1. rock-salt TiN (Fm-3m), (001) surface, 10.6 Å film: DFT (LDA) theoretical band gap 0.00 eV [lab value: bulk TiN (rock-salt (B1), Fm-3m): band gap = 0 eV (a metal, no gap)]
2. Al<sub>4</sub>AsP<sub>3</sub> (R3m, no. 160): PET-MAD-S 1.6 (machine-learned potential) heat of formation -0.70 eV/atom
3. CaCdF<sub>4</sub> (R-3m, no. 166), (11-20) surface plane, 7.6 Å film: PBE+D4 surface energy 0.68 J/m2
4. sodium iodide (NaI) (R-3m, no. 166): SevenNet-0 (machine-learned potential) volume per atom 34.5 Å3/atom [lab value: NaI (Fm-3m): volume = 33.90 Å³/atom (diffraction)]
5. germanium diselenide (GeSe<sub>2</sub>) (Fdd2, no. 43), (010) surface plane, 21.3 Å film: PBE0@PBE E<sub>vac</sub> − E<sub>VBM</sub> 6.74 eV
6. scheelite-type BaWO4 (I41/a): HSE06@PBE theoretical band gap 6.45 eV
7. AlGa<sub>2</sub>In<sub>2</sub>P<sub>5</sub> (Imm2, no. 44), (010) surface plane, 6.0 Å film: TPSS theoretical min. direct gap 0.743 eV
8. diiron arsenide (Fe<sub>2</sub>As) (P4/nmm, no. 129), (100) surface plane, 8.9 Å film: DFT (r2SCAN) (remark: doubtful: it includes the strain energy of another functional's geometry) surface energy 1.07 J/m2
9. HgSeSnTe (R3m, no. 160), sheet, 4 layers: DFT (LDA) (remark: doubtful) work function Φ 4.60 eV
10. Al<sub>2</sub>As<sub>7</sub>In<sub>5</sub> (Cm, no. 8), neutral vacancy on the As sublattice (site 2 of 7), 42-atom cell: DFT (PBE) mean radial shift ⟨Δr⟩ of the defect's first neighbours (negative if inward) -0.239 Å, largest atomic shift in the host crystal 0.409 Å
11. O<sub>4</sub>SiSn (I4<sub>1</sub>md, no. 109): PBE0@PBE theoretical band gap 5.02 eV
12. AlN<sub>3</sub>ScY (P3m1, no. 156): DFT (PBE) elastic constant C<sub>13</sub> 86.79 GPa, elastic constant C<sub>33</sub> 410.6 GPa, elastic constant C<sub>44</sub> 112.7 GPa